| Formula | Space group | System | Functional | Result | measured |
|---|---|---|---|---|---|
| NaAsSe$_{2}$ | Pbca, No. 61 | - | BLYP | cell volume per atom 30.8 Å^3/atom | volume 26.13 Å³/atom (diffraction) |
| kamiokite (Fe$_{2}$Mo$_{3}$O$_{8}$) | - | on the r2SCAN+U structure | B3LYP | calculated energy gap 2.24 eV | band gap 1.0 eV (polar hexagonal A2Mo3O8 (kamiokite type), single crystal, optical transmittance) |
| 1T-ZrS2 | P-3m1 | on the r2SCAN+rVV10 structure | HSE06 with spin-orbit coupling | calculated minimum direct band gap 2.37 eV | - |
| potassium tantalum oxide | Pm$\bar{3}$m, No. 221 | on the r2SCAN structure | PBE0 | calculated minimum direct band gap 4.96 eV | smallest direct gap 4.35 eV (single crystal, spectroscopic ellipsometry) |
| K$_{3}$SmGa$_{3}$B$_{12}$S$_{12}$I | P6$_{3}$22, No. 182 | - | optB86b-vdW | lattice parameter a 12.853 Å; cell parameter along the c axis 9.291 Å | a = 12.921, c = 9.318 Å (293 K, diffraction) |
| caesium triborate | P2$_{1}$2$_{1}$2$_{1}$, No. 19 | - | r²SCAN | lattice parameter a 6.222 Å; cell parameter along the b axis 8.524 Å; cell parameter along the c axis 9.254 Å | a = 6.213, b = 8.521, c = 9.17 Å (diffraction, on the paper's own axes) |
| tantalum(III) chloride | C2/m, No. 12 | - | HSE06, corrected for spin-orbit coupling | calculated minimum direct band gap 1.45 eV | - |
| Ce$_{3}$Al | P6$_{3}$/mmc, No. 194 | - | rev-vdW-DF2 | lattice parameter a 6.686 Å; cell parameter along the c axis 5.188 Å | a = 7.05, c = 5.462 Å (α, A3) |
| ScAg$_{2}$ | I4/mmm, No. 139 | on the r2SCAN structure | RPA | heat of formation -0.29 eV per atom | - |
| osmium(VIII) oxide | C2/c, No. 15 | - | HSE06, corrected for spin-orbit coupling | heat of formation -0.80 eV per atom | formation enthalpy -386 kJ/mol (298 K) |
| europium difluoride | Fm$\bar{3}$m, No. 225 | - | r2SCAN+D4 | elastic constant C$_{33}$ 126 GPa; elastic constant C$_{44}$ 31.6 GPa; elastic constant C$_{66}$ 31.6 GPa | C44 31.7 GPa (fluorite, single crystal, 77 K, ultrasonic) |
| C15 HfZn$_{2}$ | - | - | BLYP | longitudinal acoustic velocity (v$_{L}$) 3.96 km/s; transverse speed of sound 2.10 km/s; Debye temp. 270 K | Debye temperature 289 K (cubic Laves phase, MgCu2 type, polycrystal, calorimetric, at 0 K, zero field) |